First-principles data

Compound; Space group; Case; Theory; Remark; Result; experiment
BeCd3Se2Te2; C2, No. 5; -; hybrid DFT (HSE06); -; calculated bandgap 1.97 eV; -
RhCu2; Immm, No. 71; -; MS1; -; V/N 12.2 Å³ per atom; -
Sr2CN2BrI; Cm, No. 8; in the Ba2CN2BrI lattice; DD-r2SCANH; -; calculated bandgap 6.02 eV; -
CoAuCu; P3m1, No. 156; (11-20)-plane biaxial strain: +3%, cell clamped out of plane; DFT (r2SCAN); -; magnetic moment 0.66 μ_B/atom; -
Ba3La3AlGa2Si3; C2, No. 5; -; hybrid DFT (HSE06); -; V/N 30.5 Å³ per atom; -
RhCuTe4; P2/m, No. 10; -1.6% axial strain in the [100] direction; HSEsol; -; V/N 24.0 Å³ per atom; -
MnP-type PdSi; Pnma, No. 62; -1.2% isotropic strain within the (100) plane; hybrid DFT (HSE06); -; calculated bandgap 0.00 eV; unstrained PdSi (B31, Pnma): band gap = 0 eV (a metal, no gap)
LaCuSi3; I4mm; -; DFT (PBEsol); -; bulk elastic modulus 103 GPa; -
rutile GeO2; -; +4.5% [001]/[110] shear strain; SevenNet-l3i5+D3(BJ) (machine-learned potential); without LO-TO splitting; maximum zone-center phonon frequency (no LO-TO splitting) 816 cm-1; unstrained GeO2 (rutile-type, P42/mnm): highest zone-centre phonon = 873 cm⁻¹ (300 K, micro-Raman spectroscopy)
LaYCu2S4; P-3m1, No. 164; (11-20)-plane biaxial strain: +1.5%, cell clamped out of plane; hybrid DFT (HSE06); -; calculated lowest direct bandgap 3.365 eV; -
ReMo2S3Se2Te; Cm, No. 8; -; r2SCAN+D3(BJ); -; V/N 20.0 Å³ per atom; -
Sc3InYN5; Imm2, No. 44; -; DFT (PBEsol); -; softest optical mode frequency at q = 0 (negative if unstable) 101.1 cm-1; -
Sc2Ga2AlN5; R3m; -; DFT (r2SCAN); -; V/N 12.4 Å³ per atom; -
ZnPbF6; R-3, No. 148; uniaxial strain ∥ [1-100]: +3%, transverse dimensions constant; hybrid DFT (HSE06); -; calculated bandgap 4.10 eV; -
SiO2; C2, No. 5; -1.6% isotropic strain within the (010) plane; DFT (r2SCAN); -; V/N 14.6 Å³ per atom; unstrained SiO2 (P3121): volume = 12.58 Å³/atom (diffraction)
FePt5; Cmmm, No. 65; -; SOGGA11; -; V/N 14.9 Å³ per atom; -